DFT results

Crystal  Space group  Case  experiment  Theory  V/N [Å³/atom]
CoAgAl  No. 6  under an applied pressure of 2.5 GPa  -  CHGNet 0.3.0 (machine-learned potential)  14.2
ScZnInC2  No. 115  -  -  RPBE  16.2
GdRu2  No. 227  +2.4% (001) biaxial strain  -  LDA  17.1
HfZrGe2O8  No. 25  -  -  PBE+D3(BJ)  10.7
HfW2N3  No. 164  -  -  GGA-PBEsol  10.4
Ag3Cu3Sn2  Pm  +3% biaxial strain in the (001) plane  -  GGA-PBEsol  16.7
BCT-ZnO  -  -  ZnO (P63mc): volume 11.90 Å³/atom (298 K, diffraction)  LDA  11.9
rock-salt NaF  -  -0.75% (111) biaxial strain  unstrained NaF (Fm-3m): volume 12.44 Å³/atom (303 K, diffraction)  GGA-PBEsol  12.3
B2 CdY  Pm-3m  -  volume 25.72 Å³/atom (diffraction)  PET-MAD-S 1.6 (machine-learned potential)  26.1
InAlN2  No. 156  -  -  PET-OMat-S (machine-learned potential)  13.3
RhPtO4  No. 65  -  -  vdW-DF  11.4
Ti3Hf2C2N3  I4/mmm  +2.4% biaxial strain in the (001) plane  -  LDA  10.8
WMoTe4  No. 187  under an applied pressure of 4.5 GPa  -  rev-vdW-DF2  23.3
alpha-PbO  -  -  volume 19.88 Å³/atom (300 K, diffraction)  r2SCAN+rVV10  19.9
SbGaN2  No. 156  -  -  vdW-DF2  18.0
hexagonal InGaO3  -  -1.5% uniaxial deformation along [0001]  unstrained InGaO3 (P63/mmc): volume 11.42 Å³/atom (diffraction)  MACE-MPA-0+D3(BJ) (machine-learned potential)  11.7
Al4Sb3P  No. 215  -  -  GGA-PBEsol  26.9
Co3Fe  Pm-3m  -  -  optB88-vdW  11.0
TaRuIrCo  No. 47  +2.4% uniaxial deformation along [010]  -  GGA-PBE  14.2
GaN  No. 194  -  GaN (P63mc): volume 11.52 Å³/atom (diffraction)  GFN1-xTB (tight binding)  11.3
Si3C2Sn  No. 119  -  -  GGA-PBE  15.6
Ti8CN3  No. 10  under an applied pressure of 6 GPa  -  GGA-PBEsol  11.9
SrPbY4O8  No. 38  -  -  GGA-PBE  15.4
Ca3Ag3AsP2  No. 143  -  -  PET-OMat-S (machine-learned potential)  20.8